Computed values

compound  space group  experiment  theory  result
K2NiF4-type CaNdAlO4  I4mm  -  r2SCAN meta-GGA  V/N 12 Å³/atom
hexagonal H1 S1 Y1  P-6m2  -  r2SCAN+D4  V/N 15 Å³/atom
ScPd2Ga  Fm-3m  -  r2SCAN meta-GGA  formation energy from the elements -0.9 eV per atom
tetragonal BaPt2Al2 intermetallic  I4/mmm  -  r2SCAN meta-GGA  formation energy from the elements -1.0 eV per atom
triclinic potassium gold tin sulfide (KAuSnS4)  P-1  -  HSE06 hybrid DFT  computed smallest direct gap 2.32 eV
trigonal Cl1 I1 Zr1  P3m1  -  r2SCAN+rVV10  net magnetic moment μ 0.0 μ_B/atom
rhombohedral F6 Ge1 Hg3  R-3m  -  r2SCAN meta-GGA  V/N 20 Å³/atom
monoclinic cadmium scandium tantalum oxide (Cd2ScTaO6)  P2_1/c  -  r2SCAN meta-GGA  net magnetic moment μ 0.0 μ_B/atom
rhombohedral cesium strontium lead fluoride (Cs2SrPbF6)  R-3  -  r2SCAN meta-GGA  formation energy from the elements -3.2 eV per atom
monoclinic Au1 C4 N3  P2_1/m  -  r2SCAN+D4  formation energy from the elements 0.6 eV per atom
rhombohedral Mn1 P1 Se3  R-3  ordered moment = 4.74 μB (for Mn, 4.2 K, neutron powder diffraction)  r2SCAN+rVV10  largest atom-resolved magnetic moment 4.38 μ_B; μ_0M_s 0.00 T; min(E_non-FM) − EFM -45 meV per magnetic atom
orthorhombic Ba1 F1 Sb1  Imm2  -  rev-vdW-DF2  computed energy band gap 0.0 eV
trigonal potassium lutetium zinc germanide (K2Lu3Zn6Ge4)  P3m1  -  r2SCAN meta-GGA  net magnetic moment μ 0.0 μ_B/atom
cubic Ac2 Ge3 O9  I23  -  r2SCAN meta-GGA  dh 0.0 pC/N; max. piezoelectric shear coefficient d_shear 10.9 pC/N; maximum thickness-shear electromechanical coupling coefficient k² 6.2 %
monoclinic I1 Na1 O6 Pb2  P2_1/c  -  r2SCAN+rVV10  volumetric mass density 7.94 g/cm³; energy above the convex hull of competing phases -49 meV per atom; crystal binding energy relative to isolated atoms 3.72 eV per atom
tetragonal B1 N2 Na1 Zn1  I-4m2  -  HSE06 hybrid DFT  V/N 12 Å³/atom
tetragonal LiCoAl5 intermetallic  P4/mmm  -  r2SCAN meta-GGA  electrical resistivity at 300 K 11 μΩ cm
orthorhombic Bi1 Cl2 S1 Tl1  Pnma  -  r2SCAN+rVV10  V/N 28 Å³/atom
rhombohedral B3 Ba2 Cl1 S6  R32  -  HSE06 hybrid DFT  high-frequency dielectric constant 3.33; lowest Γ-point optical vibrational wavenumber 34 cm-1; highest phonon frequency at Γ with the non-analytical term correction 971 cm-1
A-type Pr2O3  -  density = 7.07 g/cm³ (hexagonal)  r2SCAN meta-GGA  volumetric mass density 6.85 g/cm³; energy above the convex hull of competing phases -445 meV per atom
rhombohedral thorium tantalum nitride (ThTaN3)  R-3c  -  r2SCAN+rVV10  computed energy band gap 0.9 eV
tetragonal Ba1 Ga2 Po4  I422  -  HSE06 hybrid DFT  computed smallest direct gap 1.03 eV
cubic O8 Si1 Sn6  F-43m  -  HSE06 hybrid DFT  computed energy band gap 2.1 eV
orthorhombic Br2 F1 Pd1  Immm  -  r2SCAN+rVV10  V/N 24 Å³/atom